Simulation summary

| Formula | Symmetry | Theory | Result | observed |
|---|---|---|---|---|
| Gd2O3 | Pnma | DFT-r2SCAN | average volume per atom 14.9 Å³/atom | Gd2O3 (Ia-3): volume 15.70 Å³/atom (diffraction) |
| LaNiAsO6 | P312 | DFT-r2SCAN | formation energy from the elements -1.99 eV per atom | - |
| tetragonal Li4BN2I | I41/amd | DFT-r2SCAN | average volume per atom 17.0 Å³/atom | - |
| monoclinic Ca2Zn2TiN4 | C2/m | DFT-r2SCAN | formation energy from the elements -0.80 eV per atom | - |